Computed values

Within HSE06@PBE, 4H-silicon carbide (relaxed at 12 GPa from form 1 of P63mc) is found to have a computed band gap of 3.20 eV. Experiment gives SiC (4H polytype, P63mc) at ambient pressure a band gap of 3.26 eV. Within LAK, IrCoSi4 (iridium cobalt silicide) in R-3m (16 GPa) is found to have a density of states within about 0.4 eV of the Fermi level of 0.276 states/eV per atom. Within PBEsol, MnVP2 in P-3m1 is found to have a net moment of 0.31 μB/atom. skutterudite NiSb3 was studied in SevenNet-0 (machine-learned potential), where its longitudinal speed of sound in a polycrystal equals 3.675 km/s, its transverse speed of sound in a polycrystal equals 1.481 km/s and its elastic Debye temperature equals 171.8 K. Within PBEsol, SnGeN2 in I-42d (4 GPa) is found to have a volume of 13.7 Å³/atom. Within r2SCAN+D4, MgZn6O7 in Imm2 (+3% biaxial strain in the (001) plane, other dimensions held) is found to have a computed smallest direct gap of 1.234 eV. TlInCr4O9 (thallium indium chromium oxide) in C2/m was studied in PBE+U, where its lattice constant a equals 15.85 Å, its lattice constant b equals 3.842 Å, its lattice constant c equals 12.02 Å and its β of the conventional cell equals 100.0 °. Within LDA, MnFeTe2 (manganese iron telluride) in P-3m1 (uniaxial strain ε = -1% along [0001]) is found to have a mean Fermi velocity of 3.078 10⁵ m/s and a largest spin moment on one atom of 3.941 μB. Sb3AsSe3 in R3m (uniaxial strain ε = -2.4% along [1-100]) was studied in PBE+D3 (remark: doubtful), where its hole mass (harmonic mean over directions) equals 0.669 m_e. SbAgSn2Bi2 in P-6m2 was studied in PBE, where its energy of formation equals 0.14 eV/atom. Within PBEsol, KYF4 in R-3m is found to have a computed smallest direct gap of 7.224 eV. Within PBE, Zn4MgSeTe4 in Imm2 (uniaxial strain ε = -2.4% along [001]) is found to have a mean electron mass of 0.10 m_e. Within r2SCAN, intermetallic MnCoPd3Ni3 in Pmm2 is found to have a density of states within about 0.2 eV of the Fermi level of 0.661 states/eV per atom, a spin polarisation near the Fermi level of -58.23 % and a largest spin moment on one atom of 3.978 μB. Within RPBE, Hf2N2S in P63/mmc is found to have an elastic constant C33 of 257.6 GPa, an elastic constant C44 of 69.05 GPa, a Poisson's ratio (Hill average) of 0.316, a longitudinal speed of sound in a polycrystal of 5.217 km/s, a transverse speed of sound in a polycrystal of 2.706 km/s and an elastic Debye temperature of 368.6 K. Within PBEsol, ZrWTe8 (zirconium tungsten telluride) in P422 is found to have a density of states within about 0.2 eV of the Fermi level of 0.278 states/eV per atom. AgCu2CrO4 (silver copper chromium oxide) in C2/c was studied in PBE+U, where its lattice constant a equals 9.955 Å, its lattice constant b equals 4.810 Å, its lattice constant c equals 9.840 Å and its β of the conventional cell equals 118.6 °. Within PBEsol, rhombohedral trinickel diselenide (-1% isotropic strain within the (0001) plane) is found to have a volume of 14.3 Å³/atom. In the lab, unstrained Ni3Se2 (R32) shows a volume of 15.21 Å³/atom (diffraction). Within LAK, a freestanding sheet of PbPS3 (+2% in-plane biaxial strain) is found to have an ionization energy of 6.50 eV. Within LDA, B2 FeCo (uniaxial strain ε = +2.4% along [001]) is found to have a density of states within about 0.2 eV of the Fermi level of 0.950 states/eV per atom, a mean Fermi velocity of 3.047 10⁵ m/s, a spin polarisation near the Fermi level of -65.40 %, a largest spin moment on one atom of 2.529 μB, an energy relative to the unstrained cell of 1.863 meV/atom and a uniaxial stress, positive in tension of 2.522 GPa. In experiments on unstrained FeCo (Pm-3m), the ordered moment is 2.8 μB (for Fe, ordered alloy, approximate, neutron diffraction and magnetization). Within HSE06, TaYBr7Cl in P1 (+1.2% isotropic strain within the (100) plane) is found to have a computed smallest direct gap of 2.427 eV. Cu2ZnSnO4 (copper zinc tin oxide) in P-3m1 (biaxially strained by -1.5% in the (0001) plane, cell otherwise fixed) was studied in PBEsol, where its mean distance to the nearest neighbour equals 1.884 Å, its shortest distance from Zn to its first shell of neighbours equals 2.084 Å and its longest distance from Zn to its first shell of neighbours equals 2.084 Å. Mo2Ti2S3Se5 in P3m1 was studied in GFN1-xTB (tight binding) (remark: doubtful: it relaxed to a cell whose proportions differ from the given one's by over 8%), where its density of states within about 0.4 eV of the Fermi level equals 0.597 states/eV per atom. NiFe in P-6m2 was studied in PBE, where its density of states within about 0.2 eV of the Fermi level equals 0.902 states/eV per atom, its mean Fermi velocity equals 3.231 10⁵ m/s, its spin polarisation near the Fermi level equals -42.32 % and its largest spin moment on one atom equals 2.384 μB. In experiments on Fe0.5Ni0.5 (alloy, Fm-3m), the ordered moment is 2.54 μB (single crystal, for Fe, 300 K, disordered, neutron scattering). VSnTe4 (vanadium tin telluride) in P3m1 was studied in LDA, where its density of states within about 0.2 eV of the Fermi level equals 0.789 states/eV per atom, its spin polarisation near the Fermi level equals 51.82 % and its largest spin moment on one atom equals 1.468 μB. AlB3N4 in Pmm2 was studied in PBE+D3 (remark: doubtful: it includes the strain energy of another functional's geometry), where its energy of formation equals -0.81 eV/atom. Within SevenNet-l3i5 (machine-learned potential), CaAgAs (calcium silver arsenide) in P63/mmc (uniaxial strain ε = +3% along [11-20]) is found to have a volume of 23.1 Å³/atom. When unstrained CaAgAs (P-62m) is measured, the volume is 21.32 Å³/atom (diffraction). Within Stillinger-Weber (force field), a sheet of WTe2 (+0.75% biaxial strain in its plane) is found to have an energy relative to the unstrained cell of 1.321 meV/atom and a mean in-plane stress, positive in tension of 0.754 N/m. TaPt7Si8 in Pm was studied in PBEsol, where its volume equals 15.0 Å³/atom. Within r2SCAN, Ge3N4 (germanium nitride) in P31c (-2% isotropic strain within the (10-10) plane) (remark: doubtful) is found to have a hole mass (harmonic mean over directions) of 1.315 m_e. Within r2SCAN, HfZr3O8 (hafnium zirconium oxide) in Pmm2 is found to have a computed band gap of 4.68 eV. InAlTe2 (indium aluminum telluride) in R-3m was studied in LDA (remark: doubtful: it includes the strain energy of another functional's geometry), where its energy of formation equals -0.29 eV/atom. Within PET-OMat-S (machine-learned potential), WMoN2 (tungsten molybdenum nitride) in P63/mmc is found to have a shear modulus (Hill average) of 200.6 GPa, a Young's modulus (Hill average) of 511.2 GPa, an elastic constant C11 of 617.5 GPa, an elastic constant C12 of 267.4 GPa, an elastic constant C13 of 223.9 GPa and an elastic constant C33 of 739.1 GPa.